Computed values

Al2GaN4Sc (Cm) (at 5 gigapascals) was studied in PBE, where its atomic volume equals 11.6 Å³/atom.

Within PET-MAD-S 1.6 (machine-learned potential), MoN4Ti2Zr (R3m) is found to have an atomic volume of 10.3 Å³/atom.

BiMg14Si (Amm2) (+0.75% biaxial strain parallel to (001)) was studied in PET-OMAD-S (machine-learned potential), where its atomic volume equals 22.5 Å³/atom.

GaSSbTe2 (R3m) was studied in PBE+D3(BJ), where its atomic volume equals 25.5 Å³/atom.

TiNb3Si2C6 (P3m1) was studied in PBE, where its atomic volume equals 12.8 Å³/atom.

Within PET-MAD-S 1.6+D3(BJ) (machine-learned potential), I2SSb2Se (P2_1/m) (uniaxial strain ε = -0.8% along [001]) is found to have an atomic volume of 30.9 Å³/atom.

ordered Sn1.5Ge1.5N4 (R3) (-0.8% biaxial strain parallel to (0001)) was studied in PET-OMat-S (machine-learned potential), where its atomic volume equals 13.4 Å³/atom.

Measurements on unstrained CdO (Fm-3m) find a volume of 12.95 Å³/atom (diffraction). CdO (F-43m) (-0.75% biaxial strain parallel to (001)) was studied in PBEsol, where its atomic volume equals 16.3 Å³/atom.

Ba3NiO9Re2 (P6_3/mmc) was studied in PBE+U, where its atomic volume equals 13.9 Å³/atom.

Within r2SCAN, HfO6Sr2Zr (Fm-3m) is found to have an atomic volume of 14.1 Å³/atom.

TiTaSi4 (F222) was studied in PW91, where its atomic volume equals 14.5 Å³/atom.

CrN2Nb (R-3m) was studied in PBEsol, where its atomic volume equals 9.4 Å³/atom.

MnPtTe2 (P-3m1) (uniaxial strain ε = +0.75% along [11-20]) was studied in PBE, where its atomic volume equals 22.1 Å³/atom.

As measured, In6S7 (P21/m) at ambient pressure has a volume of 22.86 Å³/atom (diffraction). In6S7 (P2_1/m) (at 6 gigapascals) was studied in PBEsol, where its atomic volume equals 20.4 Å³/atom.

Within SevenNet-0 (machine-learned potential), AsSbSr3 (Pm-3m) is found to have an atomic volume of 40.2 Å³/atom.

Hg4S2SeTe (R3m) was studied in PBEsol, where its atomic volume equals 28.7 Å³/atom.

In the lab, Mn2Ta (P63/mmc) shows a volume of 13.26 Å³/atom (diffraction). Within LDA, Mn2Ta (P6_3/mmc) (remark: doubtful) is found to have an atomic volume of 12.4 Å³/atom.

Within PBEsol, NaReO4 (I41/a) is found to have an atomic volume of 13.9 Å³/atom.

Cu5Ni2 (C2/m) (-2% biaxial strain parallel to (001)) was studied in PET-OMat-S (machine-learned potential), where its atomic volume equals 11.2 Å³/atom.

PSTe2Y2 (P-3m1) (at 4 gigapascals) was studied in PET-OMat-S (machine-learned potential), where its atomic volume equals 23.3 Å³/atom.

Within PBE, GeSSnTe (P4/mmm) (at 1 gigapascals) is found to have an atomic volume of 26.0 Å³/atom.

TiGe2O6 (C222) was studied in PBE, where its atomic volume equals 18.1 Å³/atom.

Within PBEsol, LuAlHfO5 (Amm2) (at 2 GPa) is found to have an atomic volume of 12.8 Å³/atom.

Measurements on unstrained Co9S8 (Fm-3m) find a volume of 14.39 Å³/atom (diffraction). Co9S8 (Fm-3m) (+2% biaxial strain in the (001) plane) was studied in PET-OMAD-S (machine-learned potential), where its atomic volume equals 13.5 Å³/atom.

Within LDA, BaGaMg14 (Amm2) (-1% biaxial strain parallel to (010)) is found to have an atomic volume of 22.9 Å³/atom.

Al2As3N2P3 (R3m) (at 2.5 gigapascals) was studied in PBEsol, where its atomic volume equals 17.8 Å³/atom.

Mo3ReS8 (Imm2) (-0.5% biaxial strain parallel to (010)) was studied in PBE+D3(BJ), where its atomic volume equals 17.0 Å³/atom.

Within SevenNet-0 (machine-learned potential), HgPd5 (P3m1) (-1% biaxial strain parallel to (11-20)) is found to have an atomic volume of 16.4 Å³/atom.

CGeSnZr (R3m) was studied in rVV10, where its atomic volume equals 22.1 Å³/atom.

Measurements on unstrained CdSe (P63mc) find a volume of 28.05 Å³/atom (diffraction). Within PBE, zinc-blende CdSe (F-43m) (+2% biaxial strain in the (001) plane) is found to have an atomic volume of 30.1 Å³/atom.

IrNiCuAl3 (Cmcm) was studied in r²SCAN+rVV10, where its atomic volume equals 13.0 Å³/atom.

MoO9W2 (P4/mmm) (at 2 gigapascals) was studied in PBEsol, where its atomic volume equals 13.6 Å³/atom.